1. BaMn2Sb2 [I4/mmm]: WC (remark: not the ground state) density of states within about 0.2 eV of the Fermi level 0.885 states/eV per atom, spin polarisation near the Fermi level -39.06 %, largest spin moment on one atom 3.276 μB; vs observed: ordered moment 3.83 μB (tetragonal ThCr2Si2-type, single crystal, for Mn, 6 K, single-crystal neutron diffraction)
2. Na2ZnMnF7 [Imma]: PBE+U lattice constant a 7.232 Å, lattice constant b 10.50 Å, lattice constant c 7.740 Å
3. Ba2TiSnO6 [Pmm2], +1% biaxial strain in the (010) plane: GGA-PBEsol longest distance from Sn to its first shell of neighbours 2.077 Å, strain normal to the (010) plane -0.625 %
4. Ga2AlN3 [P6_3mc]: PBE0@PBE calculated band gap 4.50 eV; vs observed: Ga2AlN3 (alloy, P63mc): band gap 4.09 eV (film, photoluminescence peak)
5. SrZrN2 [R-3m]: DFT-LDA lowest optical phonon at the zone centre (negative if imaginary) 114.9 cm⁻¹
6. lutetium scandium oxide [R3m]: PET-OMat-S (machine-learned potential) (remark: without LO-TO splitting) highest zone-center phonon frequency 607 cm-1
7. zinc-blende cadmium(II) selenide [F-43m]: PBE+D3 bulk modulus 51 GPa; vs observed: CdSe (P63mc): bulk modulus 53 GPa
8. Ba2ZrPbO6 [Fm-3m]: MACE-MPA-0+D3(BJ) (machine-learned potential) lowest optical phonon at the zone centre (negative if imaginary) -112.8 cm⁻¹
9. Cu6GaPb [Pmm2], ε_[100] = -3%, uniaxial: PET-OMat-S (machine-learned potential) volume 14.2 Å³/atom
10. Ge3Cl8 [P2_1/c]: rSCAN hole mass (harmonic mean over directions) 1.414 m_e
11. InGa4BN6 [P3m1]: MACE-MPA-0 (machine-learned potential) volume 11.3 Å³/atom
12. La2PbSnS6 [P2_1/c], ε_[100] = -1.2%, uniaxial: PET-OMat-S (machine-learned potential) volume 25.7 Å³/atom